First-principles data

Formula; Symmetry; System; Functional; Remark; Result; measured
RbSbF6; P1; -; DFT-PBE; -; "mass density 1.86 g/cm^3; E_coh 3.81 eV per atom"; -
La2(CN2)3; C2/m, #12; -; DFT-PBE; -; "mass density 3.01 g/cm^3; energy relative to competing phases 20 meV atom⁻¹; E_coh 6.54 eV per atom"; -
Al2VO4; P4122, #91; -; DFT-r2SCAN; -; formation enthalpy -2.99 eV per atom; -
Fr3AlCl6; P42/m, #84; -; DD-RSH-CAM with spin-orbit coupling; -; calculated energy gap 7.64 eV; -
CsAlSi; P4/nmm, #129; -; DFT-r2SCAN; -; magnetization M 0.00 μB/atom; -
K4Cd2SnAs4; I-42m, #121; -; DFT-r2SCAN; -; "modulus of elasticity in shear 12 GPa; Young modulus 31 GPa"; -
RbKCo2O4; I-4, #82; -; DFT-r2SCAN; -; "maximum atomic magnetic moment μ_max 2.54 Bohr magnetons; volume magnetization μ_0M 0.00 T; energy advantage of parallel spin alignment over the best alternative arrangement -292 meV per magnetic atom"; -
Hf2BN; Fd-3m, #227; -; DFT-r2SCAN; -; formation enthalpy -1.31 eV per atom; -
KNiCl3; Pnma; -; r2SCAN+U; -; V/N 22.3 A^3/atom; KNiCl3 (P63cm): volume 23.80 Å³/atom (diffraction)
LaY2Ge6; P-4m2, #115; -; DFT-r2SCAN; -; formation enthalpy -0.66 eV per atom; -
LiZrIrSn; F-43m, #216; temperature: 300, doping: 20; r2SCAN's bands with HSE06's correction to the gap (without spin-orbit coupling); -; calculated energy gap E_g of the underlying band structure (overlap taken as negative) 2.18 eV; -
LiFeSi; P21/m, #11; -; r2SCAN+rVV10; -; formation enthalpy -0.13 eV per atom; -
SrNiOsO6; P312; -; r2SCAN+U; the magnetic order is undecided; "maximum atomic magnetic moment μ_max 1.63 Bohr magnetons; volume magnetization μ_0M 0.19 T; energy advantage of parallel spin alignment over the best alternative arrangement 0.0 meV per magnetic atom"; -
Cs3SbS2F4; P-1; -; DFT-HSE06; -; calculated energy gap 2.55 eV; -
V2Cr2Si3B2; Cmmm, #65; -; DFT-PBE; -; magnetization M 0.00 μB/atom; -
WSb2O6; Fmm2, #42; -; DFT-HSE06; -; calculated energy gap 3.21 eV; WSb2O6 (P-1): band gap 2.42 eV (nanostructure, UV-vis absorption edge of a suspension)
rutile-type VF2; -; -; DFT-r2SCAN; -; V/N 12.4 A^3/atom; volume 12.44 Å³/atom (diffraction)
Ni6SbTe2; I4mm, #107; -; DFT-r2SCAN; -; incompressibility 120 GPa; -
NaLi2As; P63mc, #186; -; r2SCAN+rVV10; -; calculated direct gap E_g^dir 1.49 eV; -
LuZnPSe; P3m1, #156; -; DFT-r2SCAN; -; formation enthalpy -1.28 eV per atom; -
Hg3Te2; P21, #4; -; DFT-r2SCAN; -; formation enthalpy -0.14 eV per atom; -
Pa2Rh2In; P4/mbm; -; DFT-r2SCAN; -; "mass density 12.35 g/cm^3; E_coh 6.00 eV per atom; Fermi-level density of states 1.143 per eV per atom"; -
Na3Nb3O6(BO3)2; Cc, #9; -; DD-r2SCANH with spin-orbit coupling; -; calculated energy gap 5.58 eV; -
RbMnFeF6; Pmmm; -; r2SCAN+rVV10; -; magnetization M 0.00 μB/atom; -
VMnCo2; Fm-3m, #225; -; DFT-r2SCAN; -; "modulus of elasticity in shear 106 GPa; Young modulus 268 GPa"; -
Tl3BO3; P63/m, #176; -; r2SCAN+rVV10; -; "mass density 8.26 g/cm^3; energy relative to competing phases -38 meV atom⁻¹; E_coh 4.59 eV per atom"; -
ullmannite-type BiIrTe; -; -; DFT-HSE06; -; calculated energy gap 1.02 eV; -
AgHg2InTe4; I-42m; -; r2SCAN+rVV10; -; "mass density 6.91 g/cm^3; energy relative to competing phases 1 meV atom⁻¹; E_coh 2.41 eV per atom"; -
Ca(OH)2·3H2O; P1, #1; -; r2SCAN+D3; -; mass density 2.00 g/cm^3; -
KAgFe2Te4; P2, #3; -; r2SCAN+rVV10; -; energy advantage of parallel spin alignment over the best alternative arrangement -279 meV per magnetic atom; -
YNi4As2; P42/mnm, #136; -; DFT-r2SCAN; -; V/N 13.9 A^3/atom; -
CoMnSe2; Cm; -; DFT-r2SCAN; -; "maximum atomic magnetic moment μ_max 4.16 Bohr magnetons; volume magnetization μ_0M 0.28 T; unsigned degree of spin polarisation at E_F 100 %; energy advantage of parallel spin alignment over the best alternative arrangement -159 meV per magnetic atom"; -